Computed values

Formula	Space group	Theory	Computed VBM–CBM gap [eV]	experimental value
SrNbF6	C2	HSE06	2.47	-
PbLi₂GeS₄	I4̄2m	HSE06	3.05	band gap = 2.41 eV
Cr₄MgAgSe₈	F4̄3m	HSE06	0.00	-
TiPuRbBr₆	C2/c	r²SCAN+U	0.84	-